At the r²SCAN level, Fe₃NiP₄ (Pmc2₁) shows a maximum on-site magnetic moment of 1.03 μ_B, a μ_0M_s of 0.00 T and an absolute spin polarisation at the Fermi level of 0.0 %. At the r²SCAN level, CaMn₃TiO₈ (Cm) (remark: the magnetic order is undecided) shows a maximum on-site magnetic moment of 4.08 μ_B, a μ_0M_s of 0.08 T and an energy change from FM to the most stable non-FM ordering of -19 meV per magnetic atom. According to r²SCAN+rVV10, vanadium triiodide (Fddd) has a maximum on-site magnetic moment of 1.99 μ_B and a μ_0M_s of 0.17 T. In the lab, VI3 (R-3) shows a saturation moment per atom of 0.3 μB (magnetization). At the r²SCAN+rVV10 level, RbReN₃Cl₅ (Immm) shows a maximum on-site magnetic moment of 0.99 μ_B and an energy change from FM to the most stable non-FM ordering of -135 meV per magnetic atom. According to PBEsol, Mn₄TiS₈ (C2/m) has a maximum on-site magnetic moment of 1.89 μ_B, a μ_0M_s of 0.00 T, an absolute spin polarisation at the Fermi level of 0.0 % and an energy change from FM to the most stable non-FM ordering of -17 meV per magnetic atom. According to r²SCAN+U, LiNbO3-type LiUO₃ has a maximum on-site magnetic moment of 0.93 μ_B, a μ_0M_s of 0.00 T and an energy change from FM to the most stable non-FM ordering of -7 meV per magnetic atom. At the r²SCAN level, La₂AlNbO₆ (P1̄) shows a maximum on-site magnetic moment of 0.79 μ_B and a μ_0M_s of 0.00 T. According to r²SCAN, Fe₄CoNi₂Ir (P4/mmm) has a maximum on-site magnetic moment of 3.14 μ_B, a μ_0M_s of 1.97 T, an absolute spin polarisation at the Fermi level of 62 % and an energy change from FM to the most stable non-FM ordering of 13 meV per magnetic atom.